First-principles data

According to DFT-PBEsol, Zn$_{2}$HfGeO$_{6}$ (No. 146) (lattice parameters set to Zn$_{2}$HfSnO$_{6}$ values) has a theoretical band gap of 2.60 eV.

At the HSE06@PBE level, HgSiN2 (Pna21) (at 2.5 GPa) shows a theoretical band gap of 1.62 eV.

According to PBEsol+D3(BJ), Al$_{3}$P$_{2}$As (No. 44) ((001) in-plane biaxial strain of +1.6%) has a theoretical band gap of 1.21 eV.

At the HSE06@PBE level, GeSiO4 (I41md) (-1% uniaxial strain along [110]) shows a theoretical band gap of 5.04 eV.

According to DFT-HSE06, In$_{4}$P$_{2}$AsSb (No. 115) (biaxially strained by +1.5% in the (001) plane, cell otherwise fixed) has a theoretical band gap of 0.29 eV.

At the GW (G₀W₀@PBE) level, zinc-blende BP (ε_[111] = -1.5%, uniaxial) shows a theoretical band gap of 1.78 eV. When unstrained BP (F-43m) is measured, the band gap is 2.0 eV (300 K).

According to HSE06@PBE, a nanosheet of As$_{4}$P$_{3}$I$_{3}$ (in-plane ε$_{xx}$ = ε$_{yy}$ = +2%) has a theoretical band gap of 0.51 eV.

At the DFT-PBEsol level, La$_{2}$PdCuSi$_{4}$ (No. 38) shows a theoretical band gap of 0.00 eV.

According to PBE0, cubic GeTe has a theoretical band gap of 0.96 eV. Measurements on GeTe (R3m) find an optical gap of 0.8 eV (crystalline, approximate absorption edge, probably Burstein-shifted above the true gap).

At the DFT-HSE06 level, Ti$_{4}$S$_{4}$SeTe$_{3}$ (No. 6) shows a theoretical band gap of 0.00 eV.

At the GLLB-SC level, Ge2SeTe (R-3m) shows a theoretical band gap of 0.41 eV.

At the DFT-PBEsol level, CoNi$_{3}$GeSi (No. 156) (lattice parameters set to PdNi$_{3}$GeSi values) shows a theoretical band gap of 0.00 eV.